{"formula": "AlGaO3", "sg": "Cm", "xc": "PBE0", "computed largest spacing between adjacent energy levels near the Fermi level [eV]": 5.782, "computed HOMO-LUMO gap [eV]": 5.782, "measured": "AlGaO3 (alloy, R-3c): band gap = 6.45 eV (film, XPS energy-loss onset)"}
{"formula": "HfO3Sn", "sg": "R-3", "case": "two-dimensional (2D) nanosheet, 2 ML", "xc": "LDA", "computed energy band gap [eV]": 2.5}
{"formula": "ordered Sn0.125Si0.875", "sg": "R3m", "xc": "LDA", "computed HOMO-LUMO gap [eV]": 0.000}
{"formula": "Al2NbRu4Ti(10-10) slab", "sg": "R-3m", "case": "3.7 Å slab", "xc": "r2SCAN", "remark": "doubtful: it includes the strain energy of another functional's geometry", "E_surf [J m⁻²]": 2.9}
{"formula": "NbO4V(1 0 0) slab", "sg": "I-4m2", "case": "3.9 Å slab", "xc": "RPBE", "WF [eV]": 4.4}
{"formula": "beta-Si3N4", "sg": "P63/m", "case": "(0001) surface, 7.3 Å film", "xc": "LDA", "remark": "doubtful: it includes the strain energy of another functional's geometry", "E_surf [J m⁻²]": 3.1, "measured": "Si3N4 (phase not stated): mean surface energy = 1.8 J/m² (clean powder)"}
{"formula": "Si6C5Ge", "sg": "R3", "case": "P substituting for Ge, 1 in 4", "xc": "PBEsol", "lattice parameter a [Å]": 5.548, "c-axis length [Å]": 15.79, "avg. dopant–NN distance (4 neighbors) [Å]": 2.198, "ΔV_atom/V_atom [%]": -0.791}
{"formula": "AlAsB5N5", "sg": "P1", "xc": "r2SCAN+D3(BJ)", "computed energy band gap [eV]": 0.0}
{"formula": "GeSnO4", "sg": "P21/c", "xc": "MACE-MPA-0 (machine-learned potential)", "G_VRH [GPa]": 102.2, "Young's modulus (Voigt–Reuss–Hill average) [GPa]": 259.0}
{"formula": "ordered Hf0.5Ti0.5O2", "sg": "I-4m2", "xc": "HSE06", "computed energy band gap [eV]": 3.8, "measured": "Hf0.5Ti0.5O2 (orthorhombic, Pbcn): optical gap = 3.42 eV (film, as deposited, indirect allowed transition, XPS Hf:Ti 0.48:0.52, optical absorption)"}
{"formula": "In4NPAs2", "sg": "P1", "xc": "PBEsol", "lattice parameter a [Å]": 4.063, "lattice constant b [Å]": 7.043, "c-axis length [Å]": 7.759, "crystallographic density D_x [g/cc]": 5.708, "avg. NN distance r_NN [Å]": 2.381, "average bond length from P to its 4 closest atoms [Å]": 2.536}
{"formula": "NaBiS2", "sg": "R-3m", "case": "(11-20) surface, 6.0 Å film", "xc": "PBE+D3", "E_surf [J m⁻²]": 0.9}
{"formula": "Cd2S2SeZn", "sg": "P3m1", "case": "Ga_Zn, sublattice concentration 1/4", "xc": "PBE", "remark": "doubtful", "total spin magnetic moment of the cell [Bohr magnetons]": 0.109, "largest single-site spin moment (m_max) [Bohr magnetons]": 0.030}
{"formula": "β′-AgMg(1 1 0) slab", "case": "11.6 Å slab", "xc": "PET-MAD-S 1.6 (machine-learned potential)", "E_surf [J m⁻²]": 1.0}
{"formula": "FeTeS", "sg": "P21/c", "xc": "PBE", "G_VRH [GPa]": 70.07, "Young's modulus (Voigt–Reuss–Hill average) [GPa]": 173.7, "Poisson's ratio (Hill)": 0.239, "v_L (polycrystal) [km s⁻¹]": 5.444, "S-wave velocity of the polycrystalline material [km s⁻¹]": 3.188, "Debye characteristic temperature from elastic data [K]": 406.9}
{"formula": "NaNCO", "sg": "R3m", "case": "(11-20) surface, 6.9 Å film", "xc": "PBEsol", "CBM depth below vacuum [eV]": 1.7}